DFT results

DFT-HSE06 run on ZnMgO2 (space group Pmn21), uniaxially strained by +3% along [001] finished: theoretical band gap = 3.35 eV [measured: ZnMgO2 (alloy, P63mc): band gap = 4.5 eV (film)]
DFT-r2SCAN run on MnMgSiO4 (space group Pnma) finished: largest atomic spin magnetic moment = 4.570 μ_B